First-principles data

| Compound | Space group | System | measured | Functional | Remark | Result |
|---|---|---|---|---|---|---|
| hexagonal CSi<sub>5</sub> | P-6m2 | - | - | GGA-PBEsol | - | calculated band gap 0.00 eV |
| rhombohedral LuGa<sub>2</sub>AlO<sub>6</sub> | R3 | - | - | MACE-MPA-0+D3(BJ) (machine-learned potential) | - | lowest optical phonon at the zone centre (negative if imaginary) 142.3 cm⁻¹ |
| trigonal ScVF<sub>6</sub> | P-31m | - | - | vdW-DF-cx | - | energy of formation -3.34 eV/atom |
| tetragonal Cd<sub>2</sub>HfPbO<sub>6</sub> | I4/m | - | - | mBJ | - | mean electron mass 0.31 m_e |
| monoclinic ordered HgS<sub>0.5</sub>Se<sub>0.5</sub> | Cm | - | - | PET-OMAD-S (machine-learned potential) | - | volume 27.0 Å³/atom |
| MoS<sub>2</sub> | - | 2D slab, under an in-plane biaxial strain of +1.2% | - | WC | - | electron affinity 4.40 eV |
| Bi4S3Te3 | - | sheet, +2% uniaxial strain in its plane, at right angles to a shortest lattice vector | - | GGA-PBE | - | hole mass (harmonic mean over directions) 0.702 m_e |
| monoclinic Ru<sub>4</sub>Ni<sub>4</sub>Ge<sub>3</sub>Si<sub>5</sub> | Pm | - | - | GGA-PBE | - | density of states within about 0.4 eV of the Fermi level 0.334 states/eV per atom |
| trigonal CoMn<sub>3</sub>Te<sub>4</sub> | P-3m1 | - | - | GGA-PBE | not the ground state | density of states within about 0.2 eV of the Fermi level 0.783 states/eV per atom; spin polarisation near the Fermi level -23.73 %; largest spin moment on one atom 3.618 μB |
| tetragonal ordered In<sub>0.75</sub>Ga<sub>0.25</sub>S | I422 | external pressure of 0.5 GPa | - | GGA-PBE | doubtful: the gap is so narrow that the bands may be inverted | mean electron mass 0.40 m_e |
| monoclinic RuAl<sub>4</sub> | C2/m | external pressure of 10 GPa | - | DFT-LDA | - | volume 13.6 Å³/atom |
| tetragonal ordered In<sub>0.5</sub>Ga<sub>0.5</sub>Te | I4/mcm | - | - | GGA-PBEsol | without LO-TO splitting | top optical phonon 219 cm-1 |
| tetragonal Sr<sub>2</sub>ZrMoO<sub>6</sub> | P4/mmm | - | - | GGA-PBE | - | density of states within about 0.2 eV of the Fermi level 0.272 states/eV per atom |
| 4H-SiC | P6<sub>3</sub>mc | initialized in the P63mc phase | - | r²SCAN+rVV10 | doubtful: it includes the strain energy of another functional's geometry | energy relative to the R3m structure 0.24 meV/atom |
| trigonal W<sub>2</sub>Mo<sub>2</sub>S<sub>3</sub>Se<sub>5</sub> | P3m1 | -1.5% (0001) biaxial strain | - | PBE+D3(BJ) | - | lattice constant a 3.180 Å; lattice constant c 25.11 Å; density 7.933 g/cm³; mean distance to the nearest neighbour 2.459 Å; shortest distance from Mo to its first shell of neighbours 2.397 Å; longest distance from Mo to its first shell of neighbours 2.517 Å |
| tetragonal GeBiSbSe<sub>4</sub> | I-4m2 | external pressure of 6 GPa | - | PET-OMat-S (machine-learned potential) | - | volume 25.1 Å³/atom |
| GaAs | - | +1.5% uniaxial strain parallel to [110] | unstrained GaAs (F-43m): volume 22.59 Å³/atom (diffraction) | bond-order (force field) | - | volume 22.9 Å³/atom |
| tetragonal Co<sub>2</sub>Ni<sub>3</sub>Si<sub>10</sub> | I4/mmm | -3% (001) biaxial strain | - | r2SCAN meta-GGA | - | calculated band gap 0.00 eV |
| monoclinic ordered MoS<sub>1.75</sub>Se<sub>0.25</sub> | Cm | biaxially strained by +1.6% in the (100) plane, cell otherwise fixed | - | PBE+D3(BJ) | - | energy relative to the unstrained cell 7.010 meV/atom; mean in-plane stress, positive in tension 4.157 GPa |
| tetragonal Ba<sub>2</sub>FeTaO<sub>6</sub> | P4/mmm | +1.2% uniaxial strain parallel to [100] | - | MACE-MPA-0 (machine-learned potential) | not the ground state | energy relative to the unstrained cell 1.273 meV/atom; uniaxial stress, positive in tension 2.398 GPa |
| B1 SrTe | - | - | a = 6.66 Å (NaCl type, 298 K), density 4.83 g/cm³ (rock-salt) | GGA-PBEsol | - | lattice constant a 6.615 Å; density 4.938 g/cm³; mean distance to the nearest neighbour 3.308 Å |
| cubic ordered Sn<sub>0.125</sub>Si<sub>0.375</sub>Ge<sub>0.5</sub> | P-43m | - | - | LDA (VWN) | - | calculated band gap 0.18 eV |
| orthorhombic ordered W<sub>0.5</sub>Mo<sub>0.5</sub>C | Pmm2 | - | - | r2SCAN meta-GGA | - | density of states within about 0.2 eV of the Fermi level 0.171 states/eV per atom; mean Fermi velocity 5.252 10⁵ m/s |
| tetragonal TaMoN<sub>2</sub> | P4/mmm | - | - | MACE-MPA-0 (machine-learned potential) | - | elastic constant C11 349.4 GPa; elastic constant C12 453.7 GPa; elastic constant C13 198.3 GPa; elastic constant C33 509.7 GPa; elastic constant C44 -42.78 GPa |